DFT-r2SCAN run on hexagonal Pd3Cd (space group P6_3/mmc) finished: volume = 15.9 A^3/atom
DFT-r2SCAN run on Be4ThN4 (space group Cmmm) finished: volume = 9.6 A^3/atom
DFT-r2SCAN run on trigonal Ca2Ta3N6 (space group P-31m) finished: volume = 13.3 A^3/atom
DFT-r2SCAN run on tetragonal lithium tungsten oxide (Li2WO4) (space group I-42d) finished: volume = 12.5 A^3/atom [experiment: Li2WO4 (C2/c): volume = 10.36 Å³/atom (diffraction)]
DFT-HSE06 run on triclinic BiSbClF7 (space group P-1) finished: volume = 23.6 A^3/atom
r2SCANh run on triclinic Ca15Zn4BeO20 (space group P1) finished: volume = 13.0 A^3/atom
r2SCAN+rVV10 run on As2Se3 (space group C2/m) finished: volume = 24.2 A^3/atom [experiment: volume = 23.13 Å³/atom (diffraction)]
DFT-r2SCAN run on Hf15OsO32 (space group P1) finished: volume = 11.5 A^3/atom
DFT-r2SCAN run on orthorhombic Al2BN3 (space group Cmc2_1) finished: volume = 8.7 A^3/atom
DFT-r2SCAN run on orthorhombic Mg7Zn4RuF24 (space group Pmmm) finished: volume = 11.2 A^3/atom
DFT-r2SCAN run on trigonal La2NdCuAl2O9 (space group P-3c1) finished: volume = 11.1 A^3/atom
DFT-r2SCAN run on hexagonal MnCoAs2 (space group P-6m2) finished: volume = 15.6 A^3/atom
r2SCAN+rVV10 run on trigonal Rb3K3Sn2O3I4 (space group P-3m1) finished: volume = 31.4 A^3/atom
r2SCAN+rVV10 run on orthorhombic thallium metavanadate (TlVO3) (space group Pbcm) finished: volume = 16.1 A^3/atom
DFT-PBEsol run on monoclinic NaMo3O2N2 (space group P2_1/m) finished: volume = 10.1 A^3/atom
OFR2 run on cubic Zr6RhGa (space group F4_132) finished: volume = 20.1 A^3/atom